tri-alpha-PbO2-type ZnTa2O6: theory against experiment

Static dielectric constant
- calculated, DFT-r2SCAN: 40.4
- calculated, DFT-HSE06: 39.2
- calculated, r2SCANh: 38.5
- experiment: 38 (ceramic, microwave frequency)
- experiment: 37.6 (ceramic, microwave frequency)

Band gap
- calculated, DFT-HSE06: 4.75 eV
- calculated, DFT-r2SCAN: 3.53 eV
- calculated, G0W0 with spin-orbit coupling: 5.21 eV
- calculated, DD-r2SCANH with spin-orbit coupling: 6.20 eV
- calculated, r2SCANh: 4.43 eV
- calculated, GW (G₀W₀@r2SCAN): 5.03 eV
- experiment: 4.36 eV

Volume
- calculated, DFT-HSE06: 11.36 Å³/atom
- calculated, DFT-r2SCAN: 11.32 Å³/atom
- calculated, r2SCANh: 11.25 Å³/atom
- experiment: 11.32 Å³/atom (diffraction)